Simulation summary

* rock-salt NaF (Fm-3m): GW (G₀W₀@PBE) calculated minimum direct band gap 10.36 eV; vs experiment: band gap 11.5 eV (approximate value)
* bismuth oxybromide (Pnma, #62), (001) biaxial strain, ε = +2.25%: r2SCAN+D4 direction-averaged optical dielectric constant 5.594, zero-frequency electronic refractive index (directional average) 2.365; vs experiment: BiOBr (layered BiOBr, P4/nmm): refractive index 2.2 (nanostructure, at 1550 nm, in the basal plane, spectral ellipsometry)
* nitratine (sodium nitrate), (0001) biaxial strain, ε = +0.75%: HSE06@PBE calculated minimum direct band gap 5.459 eV
* triclinic SbAsNb₂O₈ (P1): PET-OMat-S (machine-learned potential) atomic volume 13.9 A^3/atom